pyrite-type nickel disulfide; r²SCAN-L; lattice constant a 5.696 Å [observed: a = 5.67 Å (pyrite type)]
brownmillerite-type dicalcium ferrite; rev-vdW-DF2; lattice constant a 5.433 Å; lattice constant b 14.707 Å; lattice constant c 5.540 Å [observed: a = 5.39, b = 14.68, c = 5.64 Å (diffraction, on the paper's own axes)]
eta-TiNi3 [P63/mmc]; DFT-PBEsol; lattice constant a 5.033 Å; lattice constant c 8.211 Å [observed: a = 5.101, c = 8.307 Å (D0_24)]
Mg48Si34O85(OH)62 [Pm]; r²SCAN+D4; lattice constant a 7.212 Å; lattice constant b 9.214 Å; lattice constant c 43.284 Å; cell angle β 91.20 degrees
PbFe12O19 (lead hexaferrite) [P63/mmc]; DFT-HSE06; lattice constant a 5.884 Å; lattice constant c 23.048 Å [observed: a = 5.889, c = 23.07 Å]
Nb5Ga3 [I4/mcm]; revPBE+D3; lattice constant a 10.185 Å; lattice constant c 4.982 Å [observed: a = 10.32, c = 5.06 Å (W5Si3 type)]
TmAu2 [I4/mmm]; DFT-r2SCAN; lattice constant a 3.670 Å; lattice constant c 8.910 Å [observed: a = 3.644, c = 8.896 Å (diffraction)]
pyrite-type platinum diantimonide [Pa-3]; DFT-HSE06; lattice constant a 6.464 Å [observed: a = 6.43 Å (300 K)]
KTaO3 [Pm-3m]; revPBE+D3; lattice constant a 4.007 Å [observed: a = 3.989 Å (perovskite, cubic, 298 K)]
monoclinic potassium chlorate [P21/m]; r²SCANh; lattice constant a 4.639 Å; lattice constant b 5.566 Å; lattice constant c 6.901 Å; cell angle β 107.94 degrees [observed: a = 4.657, b = 5.591, c = 7.099 Å (single crystal, single-crystal X-ray diffraction, on the paper's own axes)]
zinc-blende InAs [F-43m]; DFT-PBE; lattice constant a 6.186 Å [observed: a = 6.06 Å (unstrained)]
Pd3P2S8 (palladium thiophosphate) [P-3m1]; BEEF-vdW; lattice constant a 7.198 Å; lattice constant c 7.586 Å [observed: a = 6.836, c = 7.239 Å (trigonal, single crystal)]
Nb5Si3 (pentaniobium trisilicide) [I4/mcm]; revPBE; lattice constant a 6.624 Å; lattice constant c 11.966 Å [observed: a = 10.02, c = 5.069 Å (β, W5Si3 type (D8m))]
CsSnI3 [Pnma]; vdW-DF-cx (remark: it relaxed far from the starting structure); lattice constant a 8.818 Å; lattice constant b 12.314 Å; lattice constant c 8.328 Å [observed: a = 10.35, b = 4.763, c = 17.684 Å (300 K, diffraction, on the paper's own axes)]
Cs2Sb [Pnma]; PBE+D3; lattice constant a 16.071 Å; lattice constant b 6.350 Å; lattice constant c 11.159 Å [observed: a = 15.985, b = 6.319, c = 10.995 Å (diffraction, on the paper's own axes)]
Ga4SnSe7 [Pc]; AM05; lattice constant a 7.620 Å; lattice constant b 6.742 Å; lattice constant c 13.150 Å; cell angle β 106.34 degrees [observed: a = 7.577, b = 6.666, c = 13.023 Å (293 K, X-ray diffraction, on the paper's own axes)]